Task: estimate the PBE+rVV10L+U result for an isolated sheet of MnBi2Te4.
Answer: computed band gap 0.93 eV

Task: estimate the r2SCAN result for WMoSeSTe2 in No. 156 (SL with (m, n) = (1, 1)).
Answer: computed band gap 0.67 eV

Task: estimate the PBE result for ZrNbCN in No. 99 (SL with (m, n) = (2, 2)).
Answer: computed band gap 0.00 eV

Q: What does B3LYP give for BaSrCa2N2Cl2 in No. 160 (SL with (m, n) = (2, 2))?
A: The computed band gap is 2.63 eV.

Task: estimate the GFN1-xTB (tight binding) result for an isolated sheet of C.
Answer: computed band gap 0.00 eV

Q: What does HSE06@PBE give for an isolated sheet of MoSe2 (two monolayers stacked with a 180° twist, selenium above selenium)?
A: The computed band gap is 1.94 eV.

Q: What does HSE06@PBE give for an isolated sheet of Ga2TeSe (180°-twisted bilayer, Se-on-Ga stacking)?
A: The computed band gap is 1.60 eV.

Q: What does PBEsol give for A-type Sc2O3?
A: The computed band gap is 3.36 eV.
Experiment gives Sc2O3 (cubic, Ia-3) a band gap of 6.0 eV.

Q: What does HSE06@PBE give for MgCdSeS in No. 7 (SL with (m, n) = (2, 2))?
A: The computed band gap is 2.60 eV.

Task: estimate the LDA result for an isolated sheet of CuI (bilayer, 180° twist, I above a hollow site).
Answer: computed band gap 1.70 eV

Task: estimate the GLLB-SC result for ZnHgS2 in No. 156.
Answer: computed band gap 1.34 eV

Task: estimate the HSE06@PBE result for SnGeSTe in No. 26.
Answer: computed band gap 0.58 eV

Q: What does SCAN give for Rb2Li2SeS in No. 25 (SL with (m, n) = (3, 3))?
A: The computed band gap is 3.07 eV.

Q: What does PBE+D3(BJ) give for In2AlGaN4 in Pm (2 + 2 superlattice)?
A: The computed band gap is 0.94 eV.

Task: estimate the r2SCAN+rVV10 result for Pb2Sn2TeSSe2 in No. 123 (SL with (m, n) = (2, 2)).
Answer: computed band gap 0.00 eV

Q: What does LDA give for HfNbCN in R3m (4 + 4 superlattice)?
A: The computed band gap is 0.00 eV.

Q: What does HSE06 give for an isolated sheet of WS2 (bilayer, 180° twist, S above a hollow site)?
A: The computed band gap is 2.05 eV.

Q: What does PBEsol+D3 give for an isolated sheet of BiSbSe3 (2L, parallel, top-layer Se over bottom-layer Sb)?
A: The computed band gap is 0.44 eV.

Task: estimate the HSE06 result for Ba2ZrTiO6 in No. 123 (SL with (m, n) = (1, 1)).
Answer: computed band gap 3.23 eV
In experiments on Ba2ZrTiO6 (alloy, Pm-3m), the band gap is 3.3 eV (diffuse reflectance).

Task: estimate the PBE result for SnPbSTe in No. 6 (SL with (m, n) = (2, 2)) (remark: doubtful: the gap is so narrow that the bands may be crossed or inverted).
Answer: computed band gap 0.09 eV

Q: What does PBE give for TaNbCN in P3 (2 + 2 superlattice)?
A: The computed band gap is 0.00 eV.

Q: What does GW (G₀W₀@PBE) give for PdCl2 in No. 15?
A: The computed band gap is 2.11 eV.

Task: estimate the PBEsol result for Ba4BiSb in No. 107 (SL with (m, n) = (1, 1)).
Answer: computed band gap 0.00 eV

Q: What does PBEsol give for AgGaSeS in No. 24 (SL with (m, n) = (1, 1))?
A: The computed band gap is 0.56 eV.
Experimentally, AgGaSeS (alloy, I-42d) has a band gap of 2.33 eV (nanostructure, UV-vis absorption edge extrapolation).

Q: What does PBEsol give for MgGeP2 in No. 122?
A: The computed band gap is 1.31 eV.
In the lab, MgGeP2 (sphalerite, F-43m) shows a band gap of 2.0 eV.

Q: What does GW (G₀W₀@PBE) give for SnGeSSe in Pm?
A: The computed band gap is 0.85 eV.

Task: estimate the optB88-vdW result for an isolated sheet of TaS2 (two monolayers stacked with a 180° twist, sulfur above sulfur).
Answer: computed band gap 0.00 eV

Task: estimate the HSE06 result for InGaPAs in No. 6 (SL with (m, n) = (1, 1)).
Answer: computed band gap 0.92 eV

Q: What does LDA give for a sheet of SnS2 (two layers, parallel, S over a deeper S)?
A: The computed band gap is 1.32 eV.

Task: estimate the PBE result for ZnCdTe2 in No. 156 (SL with (m, n) = (2, 2)).
Answer: computed band gap 0.65 eV

Task: estimate the PBEsol result for NbW3 in No. 166.
Answer: computed band gap 0.00 eV

Task: estimate the WC result for zincblende GaSb.
Answer: computed band gap 0.00 eV
Measurements on it find a band gap of 0.73 eV (zincblende, 300 K).